Calculated properties

LDA gives an isolated sheet of germanium monosulfide (P63mc, No. 186) (3 layers) (remark: doubtful: the smearing may have much effect on the result) an electron affinity χ of 5.42 eV. In the lab, GeS (Pnma) shows an electron affinity of 4.11 eV (photoemission ionisation energy minus band gap).
HSE06 predicts that a (100) thin film of BaMg2Ge2 (about 9 Å thick) has a calculated band gap of 0.00 eV.
SevenNet-0 (machine-learned potential) predicts that the VPd2 (100) surface (Immm, No. 71) (9.4 Å film) has an E_surf of 1.76 J m-2.
PBEsol predicts that Si10C9Br (Cm) (close pair) (remark: doubtful: the cells may differ in a second way, such as a distortion that only some of them made, so their differences needn't come from the stated change) has a calculated E_LUMO − E_HOMO of 0.000 eV.
SevenNet-l3i5 (machine-learned potential) predicts that HfTi2C2N (I4mm) has a heat of formation of -1.17 eV/atom.
LDA predicts that Si on the As site (site 4 of 7) in Ga4Al3As7 (Imm2, No. 44) (1 in 14) has a calculated largest Eg near the Fermi energy of 0.755 eV and a calculated E_LUMO − E_HOMO of 0.000 eV.
optB86b-vdW predicts that the NbPdGa (110) surface (I4mm, No. 107) (12.3 Å film) has a DOS near EF (about ±0.2 eV) of 0.585 states/eV per atom.
r2SCAN predicts that Pt4Cu3 (R3) has a DOS near EF (about ±0.4 eV) of 0.752 states/eV per atom.